Calculated properties

Task: estimate the MS-PBEl result for Mg2Co3As (space group R-3m).
Answer: average volume per atom 13.5 Å3/atom

Q: What does DFT-LDA give for As1 Cl1 I2 Zn3 (space group Pm, #6)?
A: The average volume per atom is 27.2 Å3/atom.

Q: What does SevenNet-0 (machine-learned potential) give for Hf1 In1 Pt1 Rh1 (space group F-43m, #216)?
A: The average volume per atom is 17.7 Å3/atom.

Q: What does r2SCAN meta-GGA give for Ag2 Pd1 Y3 (space group P4/mmm, #123) (at p = 1 GPa)?
A: The average volume per atom is 22.7 Å3/atom.

Q: What does PET-OMat-S (machine-learned potential) give for Zr6GaGe (space group P-6m2)?
A: The average volume per atom is 20.6 Å3/atom.

When CuGaSe2 (I-42d) is measured, the volume is 21.76 Å³/atom (293 K, diffraction).
Q: What does r2SCAN+SOC give for CuGaSe2 (space group P3m1)?
A: The average volume per atom is 22.1 Å3/atom.

Q: What does PET-OMat-S (machine-learned potential) give for Ni1 Ti2 Zr1 (space group P4/mmm, #123)?
A: The average volume per atom is 16.7 Å3/atom.

Q: What does DFT-LDA give for O1 S1 Sb1 (space group I4/mmm, #139)?
A: The average volume per atom is 17.0 Å3/atom.

Task: estimate the mBEEF result for Al3 Rh2 Ti1 (space group P4/mmm, #123).
Answer: average volume per atom 14.0 Å3/atom

Task: estimate the vdW-DF3-opt1 result for B1 P1 Si2 (space group I-42d, #122) (at p = 4 GPa).
Answer: average volume per atom 14.8 Å3/atom

Q: What does HISS give for Mo3AlGa2Sb3 (space group Fmm2) (-0.8% biaxial strain in the (100) plane)?
A: The average volume per atom is 16.4 Å3/atom.

Q: What does DFT (PBEsol) give for Li1 Te2 Y1 (space group P4/mmm, #123)?
A: The average volume per atom is 27.6 Å3/atom.

Task: estimate the r2SCAN meta-GGA result for Pb2SnSe2Te (space group P3m1).
Answer: average volume per atom 30.6 Å3/atom

Experimentally, Mo2N (I41/amd) has a volume of 11.76 Å³/atom (diffraction).
Task: estimate the DFT (PBEsol) result for Mo2N (space group R-3m).
Answer: average volume per atom 11.7 Å3/atom

Q: What does OFR2 give for Pd1 Pt1 Te4 (space group P-3m1, #164)?
A: The average volume per atom is 24.4 Å3/atom.

Q: What does HSE06 hybrid DFT give for FeSi-type ruthenium monosilicide (space group P213, #198) (-0.5% axial strain in the [110] direction)?
A: The average volume per atom is 12.8 Å3/atom.